First-principles data

We ran r2SCAN on Sr$_8$TeSe$_5$ (C2/m) and found that its mean atomic volume is 35.9 Å³/atom.
We ran PBEsol on Ti$_2$CrIr (Fm$\bar{3}$m) and found that its mean atomic volume is 13.9 Å³/atom.
When Hf$_4$Fe$_4$Ir$_2$Rh$_2$AlIn$_3$ (Fmm2) is calculated with HSE06, the mean atomic volume is 15.5 Å³/atom.
We ran rVV10 on ZrTiI$_4$ (Cm) and found that its mean atomic volume is 31.6 Å³/atom.
We ran PBEsol on GaAl$_2$N$_2$P (Cm) and found that its mean atomic volume is 13.6 Å³/atom.
When BaAl$_2$Se$_2$Te$_2$ (Cccm) is calculated with MACE-MPA-0 (machine-learned potential), the mean atomic volume is 34.0 Å³/atom.
When K$_2$Al$_2$Se$_3$S (P1) is calculated with PBEsol, the mean atomic volume is 28.5 Å³/atom.
When InRuGa (Cmcm) is calculated with PBEsol, the mean atomic volume is 16.2 Å³/atom.
When LuScGe$_2$ (Pm) is calculated with PET-OMat-S (machine-learned potential), the mean atomic volume is 20.4 Å³/atom.
When HfMn2O3 (P-62c) is calculated with r2SCAN, the mean atomic volume is 11.6 Å³/atom.
We ran PET-OMAD-S (machine-learned potential) on Ca6Cu14MgZn2Ag (R3m) and found that its mean atomic volume is 16.4 Å³/atom.
We ran PET-MAD-S 1.6 (machine-learned potential) on Ti4Ru (R-3m) and found that its mean atomic volume is 16.1 Å³/atom.
We ran r2SCAN+rVV10 on CaCoNiSi$_2$ (I$\bar{4}$m2) and found that its mean atomic volume is 14.8 Å³/atom.
When Ti$_2$GeN (R$\bar{3}$m) is calculated with r2SCAN, the mean atomic volume is 13.0 Å³/atom.
We ran r2SCAN+rVV10 on Ta$_5$W$_2$ (R$\bar{3}$m) and found that its mean atomic volume is 17.2 Å³/atom.
We ran r2SCAN on Sc$_2$Sb$_2$SeS (P4mm) and found that its mean atomic volume is 22.5 Å³/atom.
We ran HSEsol on Au$_6$InBi$_5$ (R32) and found that its mean atomic volume is 24.3 Å³/atom.
When MgNi$_2$Te$_3$ (P6$_3$22) is calculated with r2SCAN, the mean atomic volume is 20.9 Å³/atom.
When FeCoSi (P$\bar{3}$m1) is calculated with PBEsol, the mean atomic volume is 10.5 Å³/atom.
We ran r2SCAN on LaGaAl$_2$O$_6$ (P$\bar{1}$) and found that its mean atomic volume is 12.3 Å³/atom.
We ran r2SCAN on bismuth ferrite (R$\bar{3}$c) and found that its mean atomic volume is 12.0 Å³/atom. As measured, BiFeO3 (R3c) has a volume of 12.47 Å³/atom (295 K, diffraction).
When Y$_3$Ga$_2$SnGe (Cm) is calculated with HSE06, the mean atomic volume is 23.4 Å³/atom.
When silicon ditelluride (P4$_1$2$_1$2) is calculated with AM05, the mean atomic volume is 33.1 Å³/atom.
When Hf3ZrTi2Ni2 (I4mm) is calculated with PBEsol, the mean atomic volume is 17.3 Å³/atom.
When CoNi$_4$ (I4/m) is calculated with PET-OMat-S (machine-learned potential), the mean atomic volume is 10.8 Å³/atom.
When Ba$_2$NiCu (R3m) is calculated with MACE-MPA-0 (machine-learned potential), the mean atomic volume is 36.3 Å³/atom.
We ran PBEsol on Sc2CoIn (P4/mmm) and found that its mean atomic volume is 18.2 Å³/atom.
When VMo (Pm$\bar{3}$m) is calculated with r2SCAN, the mean atomic volume is 14.3 Å³/atom.
When TaAl (I4$_1$/amd) is calculated with PBEsol, the mean atomic volume is 16.5 Å³/atom.
When Zr2TiGeO8 (Imm2) is calculated with SevenNet-0 (machine-learned potential), the mean atomic volume is 11.8 Å³/atom.
We ran MACE-MPA-0 (machine-learned potential) on Sr$_3$Pd$_2$Ge$_4$ (C2/m) and found that its mean atomic volume is 25.2 Å³/atom.
When SrPtAl2Si (Fmm2) is calculated with SG4, the mean atomic volume is 19.3 Å³/atom.